Calculated properties

Crystal	Symmetry	System	Theory	Calculated band-gap energy [eV]	expt.
tantalum pentoxide	Pbam	-	DFT (LDA)	2.92	Ta2O5 (phase not stated): band gap 4.1 eV (approximate value)
B2 MgY (110)	Pm3̄m	t_film = 16.1 Å	DFT-PBEsol	0.00	-
RbKCl2	R-3m	(11-20) surface, 4.5 Å film	PBE0@PBE	6.52	-
TlAlBr₄	C2/m	nanosheet, 1 monolayer	vdW-DF-cx	2.72	-
Ga₃AlN₄ (112̄0)	P3m1	t_film = 6.3 Å	PBE0@PBE	4.04	Ga3AlN4 (alloy, P63mc): band gap 3.95 eV (film, 106 nm, 300 K, spectroscopic ellipsometry)
SiO2	Cc	(010) surface, 4.4 Å film	HSE06@PBE	7.40	bulk SiO2 (phase not stated): band gap 9.0 eV (300 K)
AuAg (112̄0)	R3̄m	t_film = 5.8 Å	DFT-PBE	0.00	-
CrMoN₂	P3̄m1	-	DFT-PBEsol	0.00	-
TiGeSi₂O₈	C2	-	r²SCAN+D3(BJ)-ATM	4.96	-
LuNbS₆	Pm	nanosheet, number of layers: 2	PBE+D3(BJ)	0.00	-
HfWN2	P-6	-	MS2	0.00	-
indium monotelluride (010)	C2/m	t_film = 8.9 Å	DFT-PBEsol	0.52	bulk InTe (tetragonal TlSe-type, I4/mcm): band gap 0.4 eV (77 K, scanning tunnelling spectroscopy)
Fe2RhCo	P4/mmm	(110) surface, 6.1 Å film	PW91	0.00	-
WMoC₂	P6̄m2	-	BLYP	0.00	band gap 0 eV (hexagonal, a metal, no gap)
GeSb₂S₂Te₂	R3m	nanosheet, 1 monolayer	DFT-PBE	0.20	-
GaAlB₂N₄ (112̄0)	P3m1	t_film = 5.8 Å	optB88-vdW	2.01	-